Simulation summary

At the r2SCAN level, Ru3Si4 (space group I4_122, tetragonal) shows a volume of 15 Å³/atom.
According to r2SCANh, copper(I) orthovanadate (space group I-42m, tetragonal) has a volume of 12 Å³/atom.
According to r2SCAN, CrTi2N3 (space group P4/nmm) has a volume of 9 Å³/atom.
At the r2SCAN+rVV10 level, Bi5As11O23 (space group P1, triclinic) shows a volume of 16 Å³/atom.
At the r2SCAN level, Pa4N5Te3 (space group P4/nmm, tetragonal) shows a volume of 21 Å³/atom.
At the r2SCAN level, ordered CoSn0.5Ge0.5 (space group P2_1/c, monoclinic) shows a volume of 15 Å³/atom.
According to r2SCAN, Li3Sc2Ir3 (space group P4/mmm, tetragonal) has a volume of 15 Å³/atom.
According to r2SCAN, LaNiIn (space group P-62m, hexagonal) has a volume of 22 Å³/atom.
According to r2SCAN+rVV10, rubidium germanium trichloride (space group P2_1/m, monoclinic) has a volume of 30 Å³/atom. As measured, RbGeCl3 (P21/m) has a volume of 30.86 Å³/atom (diffraction).
According to r2SCAN, Sc2RhAu2 (space group I4/mmm, tetragonal) has a volume of 18 Å³/atom.
According to r2SCAN, TaVB2 (space group Pmc2_1, orthorhombic) has a volume of 10 Å³/atom.
At the r2SCAN+rVV10 level, Ge7Se3 (space group Amm2, orthorhombic) shows a volume of 24 Å³/atom.